- hexagonal LaNiSb (P6₃/mmc): r2SCAN cell volume per atom 23.8 Å^3/atom
- tetragonal Ce₂CuO₄ (I4/mmm): MACE-MPA-0 (machine-learned potential) bulk modulus K 141 GPa
- triclinic C₅H₁₂Cl₂N₄OZn (P1̄), pressure: 6 GPa: LDA cell volume per atom 7.9 Å^3/atom [experiment: C5H12Cl2N4OZn (P-1) at ambient pressure: volume 11.14 Å³/atom (100 K, diffraction)]
- tetragonal SrCuSF (P4/nmm): HSEsol effective mass of electrons 0.33 m0